- BiSi2NbO8 [I-4m2]: DFT-PBE lattice constant a 6.881 Å, lattice constant c 6.013 Å
- WMoSe₂Te₂ [#156]: PBE+D3(BJ) lattice constant a 3.382 Å, lattice constant c 13.18 Å
- MoReS₄ [#6]: PBE+D3(BJ) lattice constant a 5.464 Å, lattice constant b 3.114 Å, lattice constant c 6.272 Å, density 6.672 g/cm³, mean distance to the nearest neighbour 2.386 Å, β of the conventional cell 106.8 °
- MgHgSeTe [#160], point defect P_Se, on 1 of 7 sublattice sites: DFT (r2SCAN) lattice constant a 4.398 Å, lattice constant c 21.91 Å, mean distance from the doped site to its 4 nearest neighbours 2.484 Å, change in volume per atom -1.260 %
- A15 Ta₃Sb, point defect Pb_Sb, on 1 of 8 sublattice sites: DFT-PBE lattice constant a 5.309 Å, mean distance from the doped site to its 12 nearest neighbours 2.996 Å, change in volume per atom 0.522 %
- half-Heusler hafnium nickel stannide: DFT-PBE lattice constant a 6.115 Å [observed: a = 6.08 Å (half-Heusler, MgAgAs type)]
- InGa₇Se₈ [#156]: PBE+D3(BJ) lattice constant a 3.809 Å, lattice constant c 31.99 Å
- VCr₂O₆ [#136]: DFT-PBEsol lattice constant a 4.467 Å, lattice constant c 8.571 Å, density 4.872 g/cm³, mean distance to the nearest neighbour 1.884 Å, shortest distance between two atoms 1.877 Å
- B2 IrGa, point defect Si_Ga, on 1 of 16 sublattice sites: DFT-PBEsol lattice constant a 3.019 Å, mean distance from the doped site to its 8 nearest neighbours 2.557 Å, change in volume per atom -0.255 %
- HfTiO4 [Pmc21], Zr substituting for Hf, 1 in 4: DFT (r2SCAN) lattice constant a 3.862 Å, lattice constant b 9.344 Å, lattice constant c 6.137 Å, mean distance from the doped site to its 5 nearest neighbours 2.028 Å, change in volume per atom 0.201 %
- Cd₃HgS₂Se₂ [#6], point defect Ga_Hg, on 1 of 4 sublattice sites: DFT-PBE lattice constant a 7.002 Å, lattice constant b 4.314 Å, lattice constant c 7.424 Å, mean distance from the doped site to its 4 nearest neighbours 2.403 Å, change in volume per atom -0.512 %
- MgAl₂S₂Se₂ [#109], point defect Cl_S, doped with 25% chlorine: DFT-PBEsol lattice constant a 7.397 Å, lattice constant c 10.58 Å, mean distance from the doped site to its 4 nearest neighbours 2.666 Å, change in volume per atom 1.778 %
- InGaS₃ [#155]: DFT-PBEsol lattice constant a 6.364 Å, lattice constant c 17.04 Å, density 4.681 g/cm³, mean distance to the nearest neighbour 2.474 Å, shortest distance between two atoms 2.420 Å
- InAlSb2 [R3m], Hg substituting for In, 1 in 7: DFT-PBEsol lattice constant a 4.462 Å, lattice constant c 21.98 Å, mean distance from the doped site to its 4 nearest neighbours 2.752 Å, change in volume per atom -0.471 %
- Ta₃WN₄ [#187], point defect O_N (next to 3 Ta and 3 W), doped with 25% oxygen: DFT-PBE lattice constant a 2.922 Å, lattice constant c 12.78 Å, change in volume per atom 9.402 %
- hafnium zirconate (HfZrO₄), 2D sheet: DFT-PBEsol lattice constant a 3.228 Å, lattice constant b 5.593 Å, mean distance to the nearest neighbour 2.089 Å, height between the outermost atoms 1.919 Å, mean distance from Hf to its 6 nearest neighbours 2.088 Å
- TaSnS₂Se₂ [#6], point defect Sb_Se (next to 2 Sn and 1 Ta), on 1 of 8 sublattice sites: r2SCAN+D3(BJ) lattice constant a 6.002 Å, lattice constant b 3.544 Å, lattice constant c 6.874 Å, mean distance from the doped site to its 3 nearest neighbours 2.926 Å, change in volume per atom 1.896 %
- W₂MoSi₆ [#21]: DFT-PBE lattice constant a 4.613 Å, lattice constant b 7.998 Å, lattice constant c 6.632 Å, density 8.580 g/cm³, mean distance to the nearest neighbour 2.572 Å, shortest distance between two atoms 2.565 Å
- CuPt-ordered GaAlAs₂: DFT-PBE lattice constant a 4.059 Å, lattice constant c 19.88 Å
- LiSi₂N₃ [#36]: DFT-PBE lattice constant a 9.267 Å, lattice constant b 5.324 Å, lattice constant c 4.812 Å, density 2.941 g/cm³, mean distance to the nearest neighbour 1.780 Å, shortest distance between two atoms 1.691 Å [observed: a = 9.213, b = 5.298, c = 4.78 Å (293 K, powder XRD, on the paper's own axes)]
- KZnBi [P4/nmm]: DFT (r2SCAN) lattice constant a 4.752 Å, lattice constant c 8.156 Å
- wurtzite AlN [P63mc], Se substituting for N, under +0.75% of biaxial strain in the (0001) plane, 1 in 18: DFT-PBEsol lattice constant a 3.138 Å, lattice constant c 5.111 Å, mean distance from the doped site to its 4 nearest neighbours 2.330 Å, change in volume per atom 3.067 %
- LaAuGe [#186]: DFT (r2SCAN) lattice constant a 4.487 Å, lattice constant c 8.205 Å [observed: a = 4.462, c = 8.161 Å (diffraction)]
- mercury(II) telluride (HgTe) [#216], point defect Cu_Hg, on 1 of 16 sublattice sites: DFT-PBEsol lattice constant a 6.470 Å, mean distance from the doped site to its 4 nearest neighbours 2.558 Å, change in volume per atom -2.529 %